Simulation summary

Within r2SCAN, Sr2MnO3 [C2/c] (+1% biaxial strain in the (001) plane) (remark: not the ground state; doubtful) is found to have a mh* (harmonic average over directions) of 4.180 mₑ. Within r2SCAN-L, Ag5RhPt2 [P3m1] (remark: doubtful) is found to have a highest spin magnetic moment among all atomic sites of 0.266 Bohr magnetons. Within r2SCAN, Ag2LaSbTe3S [Pm, No. 6] (with the lattice vectors of Na2LaSbTe3S) (remark: doubtful) is found to have a mh* (harmonic average over directions) of 0.326 mₑ. Within r2SCAN, Ti2Co2SiGe [P2_1/m, No. 11] (under 8 GPa) is found to have an average DOS within approximately ±0.4 eV of the Fermi level of 0.695 states/eV per atom. Within PBEsol, Cu8AgAu [P2/m, No. 10] is found to have an average DOS within approximately ±0.2 eV of the Fermi level of 0.286 states/eV per atom, a modulus of rigidity (Hill average) of 52.46 GPa, a Hill Young's modulus EH of 141.8 GPa, a Poisson's ratio νH in the Hill approximation of 0.352, a vL (polycrystal) of 4.638 km s⁻¹ and a transverse wave speed cT in a polycrystalline solid of 2.219 km s⁻¹. Within PBEsol, CsInSe3 [Cc, No. 9] is found to have a mean atomic volume of 34.6 Å³/atom. TiMo3 [R-3m, No. 166] (+1.5% isotropic strain within the (11-20) plane) was studied in PBEsol, where its mean atomic volume equals 15.5 Å³/atom. Within PBEsol, Y2TiFe3Ge4 [C222, No. 21] is found to have an average DOS within approximately ±0.2 eV of the Fermi level of 0.758 states/eV per atom, a spin polarisation of the electronic states near the Fermi level of -27.80 % and a highest spin magnetic moment among all atomic sites of 2.233 Bohr magnetons. ScNi2Pt2Au [Imm2] (+2.4% biaxial strain in the (001) plane) was studied in PET-MAD-S 1.6 (machine-learned potential), where its energy difference ΔE with respect to the unstrained lattice equals 11.79 meV per atom and its mean in-plane normal stress in the tension-positive convention equals 5.013 GPa. Within r2SCAN, CsRbCaH4 [Cmcm, No. 63] is found to have a formation energy per atom of -0.44 eV atom⁻¹. CaZrN2O8 [P-3, No. 147] was studied in HSE12 (remark: doubtful), where its conduction-band effective mass equals 4.11 mₑ. Within PET-OMat-S (machine-learned potential), CoPSe [P21/c] is found to have a compression modulus of 134 GPa. Within r2SCAN, CsNa2As [R-3m, No. 166] is found to have a formation energy per atom of -0.49 eV atom⁻¹. Within HSE06, SrB2PbO6 [R-3, No. 148] (-1.5% isotropic strain within the (0001) plane) is found to have a mean atomic volume of 12.5 Å³/atom. Within PBEsol, Ba2GaAgO4 [P4/mmm, No. 123] (remark: without LO-TO splitting) is found to have a top zone-centre optical mode of 553 cm^-1. Within HSE06+D3, C7H5NO5 [P-1, No. 2] (+1.6% isotropic strain within the (100) plane) is found to have a (100) out-of-plane strain of -2.050 %. Measurements on BaSnO3 (Pm-3m) find a volume of 13.87 Å³/atom (diffraction). Within AM05, BaSnO3 (barium stannate) [R-3, No. 148] is found to have a mean atomic volume of 16.5 Å³/atom. Within optPBE-vdW, Ag3NO4 [P-43m, No. 215] is found to have a Poisson's ratio νH in the Hill approximation of 0.456, a vL (polycrystal) of 3.870 km s⁻¹, a transverse wave speed cT in a polycrystalline solid of 1.099 km s⁻¹ and a θD from elastic constants of 156.3 K. C6H6Al2F2O4 [P-1, No. 2] was studied in rVV10 (remark: without LO-TO splitting), where its top zone-centre optical mode equals 3464 cm^-1. Within r2SCAN, Ga4Al3N4As3 [R3m, No. 160] is found to have a formation energy per atom of -0.38 eV atom⁻¹. Experiment gives MnO2 (pyrolusite, P42/mnm) a band gap of 0.25 eV. Within HSE06, γ-manganese dioxide [C2/m, No. 12] (remark: not the ground state) is found to have a theoretical band gap of 2.38 eV. In the lab, CdTe (F-43m) at ambient pressure shows a volume of 34.01 Å³/atom (diffraction). Within PBEsol, CdTe (cadmium telluride) [P6_3/mmc, No. 194] (under 4 GPa) is found to have a mean atomic volume of 30.1 Å³/atom. Within LDA, CuAlSnSe4 [Imma] (remark: doubtful: the gap is so narrow that the bands may be crossed or inverted) is found to have a theoretical min. direct gap of 0.183 eV. Within GW (G₀W₀@r2SCAN), Ga5N2P2As [Imm2, No. 44] (uniaxially strained by +2% along [010]) is found to have a theoretical band gap of 1.44 eV. Within vdW-DF2, Zr3NiLiCuAl3 [P-62c] is found to have an average DOS within approximately ±0.4 eV of the Fermi level of 0.664 states/eV per atom. Within PET-OMAD-S (machine-learned potential), In6AlSb7 [R3m, No. 160] (remark: without LO-TO splitting) is found to have a top zone-centre optical mode of 305 cm^-1. Within PBEsol, ordered Mg1.5Cd0.5Ag [P4/mmm, No. 123] is found to have a mean atomic volume of 18.6 Å³/atom. TiAu6Sn [C2/m] was studied in MS-PBEl, where its average DOS within approximately ±0.2 eV of the Fermi level equals 0.467 states/eV per atom. Within LDA (VWN), MnPd2Au [Fm-3m, No. 225] is found to have an average DOS within approximately ±0.2 eV of the Fermi level of 0.267 states/eV per atom, an average band velocity magnitude at EF of 6.681 10⁵ m/s, a spin polarisation of the electronic states near the Fermi level of 7.39 % and a highest spin magnetic moment among all atomic sites of 3.918 Bohr magnetons. As measured, Ga2Te5 (I4/m) has a smallest direct gap of 1.36 eV (film, optical absorption corrected for scattering). Within GW (G₀W₀@HSE06), Ga2Te5 [I4/m] is found to have a theoretical band gap of 1.86 eV. Ag2MgSiO4 [I-4] (at 8 GPa) was studied in PBEsol, where its mh* (harmonic average over directions) equals 2.260 mₑ. Within LAK, ScAuAg [P4/mmm, No. 123] is found to have a formation energy per atom of -0.50 eV atom⁻¹.